Calculated properties

At the r2SCAN level, Rb2NbO3F(100) surface in No. 107 (slab thickness = 6.0 Å) shows a calculated E_g of 1.4 eV.

At the HSE06+D3(BJ) level, PdF5 in No. 15 shows a calculated E_g of 0.0 eV.

According to HISS, PdNiF6(11-20) surface in No. 148 (slab thickness = 7.4 Å) has a calculated E_g of 4.0 eV.

According to PBEsol, BaZn3Ga in No. 107 has a calculated E_g of 0.0 eV.

According to r2SCAN0, Ca2ZnCdP2 in No. 10 has a calculated E_g of 2.2 eV.

At the r2SCAN level, the (101) surface of AcZnAsO in P4/nmm (7.6 Å film) shows a calculated E_g of 1.4 eV.

According to BEEF-vdW, TiV7O16 in No. 1 has a calculated E_g of 0.0 eV.

At the HISS+SOC level, the (100) surface of LiCdPSe4 in I-4 (6.2 Å film) shows a calculated E_g of 3.4 eV.

According to PBEsol, NdSBr in P21/c has a calculated E_g of 0.3 eV.

At the HSEsol level, La3PSe2(001) surface in No. 71 (slab thickness = 6.4 Å) shows a calculated E_g of 0.0 eV.

At the r2SCAN level, AgSbH6 in No. 225 (remark: doubtful) shows a calculated E_g of 0.0 eV.

At the r2SCAN level, Ag3Sn4 in No. 12 shows a calculated E_g of 0.0 eV.

According to HSE03, CoNi2Sn4(110) surface in No. 12 (slab thickness = 11.3 Å) has a calculated E_g of 0.0 eV.

According to HSE06, YF3 in No. 165 has a calculated E_g of 10.0 eV.

According to HISS, the (100) surface of In5N2P2Sb in I-4m2 (5.9 Å film) has a calculated E_g of 0.0 eV.

According to PBEsol+DMFT, FeRh5Ga4(110) surface in No. 123 (slab thickness = 6.3 Å) has a calculated E_g of 0.0 eV.

According to PBEsol, NdCuAl3(100) surface in No. 107 (slab thickness = 4.2 Å) has a calculated E_g of 0.0 eV.

At the HISS level, Cs2TeCl4Br2(100) surface in No. 139 (slab thickness = 3.8 Å) shows a calculated E_g of 3.8 eV.

At the LDA level, the (100) surface of PtNi4Cu4 in I4/mmm (15.2 Å film) shows a calculated E_g of 0.0 eV.

At the LDA level, ScCuIn(10-10) surface in No. 189 (slab thickness = 12.7 Å) shows a calculated E_g of 0.0 eV.

At the r2SCAN level, CoAu5In4(010) surface in No. 8 (slab thickness = 4.4 Å) shows a calculated E_g of 0.0 eV.

At the HISS level, K2CdCl4 in No. 12 shows a calculated E_g of 5.6 eV.

According to HSE06, Cu3Nb2O8(010) surface in No. 2 (slab thickness = 14.4 Å) (remark: not the ground state) has a calculated E_g of 0.5 eV. As measured, Cu3Nb2O8 (P-1) has a band gap of 2.5 eV (film, 145 nm, 295 K, UV-vis absorption edge).

At the HSE06 level, Zr2Co2Sn(110) surface in No. 65 (slab thickness = 11.2 Å) shows a calculated E_g of 0.0 eV.

At the HSE06 level, YNbN2(010) surface in No. 62 (slab thickness = 6.5 Å) shows a calculated E_g of 0.0 eV.

At the r2SCAN level, TiCu5 in No. 216 shows a calculated E_g of 0.0 eV.

At the GW (G0W0 from r2SCAN) level, the (100) surface of K2SnBr4 in C2/m (12.4 Å film) shows a calculated E_g of 5.0 eV.

According to HSE06, Sr2Nb2O7 in No. 63 has a calculated E_g of 3.8 eV. Measurements on Sr2Nb2O7 ((110) layered perovskite, Cmc21) find a band gap of 4.1 eV.

According to HSE06, the (100) surface of ScMnPt2 in I4/mmm (6.1 Å film) has a calculated E_g of 0.0 eV.

According to HSE06, a film, in (10-10) orientation, of RuB (around 12 angstroms thick, outermost boron swapped out for carbon) has a calculated E_g of 0.0 eV.

At the r2SCAN level, V2RhGa(100) surface in No. 139 (slab thickness = 8.2 Å) shows a calculated E_g of 0.0 eV.

At the HSE06 level, CsK2CdF5 in No. 71 shows a calculated E_g of 6.3 eV.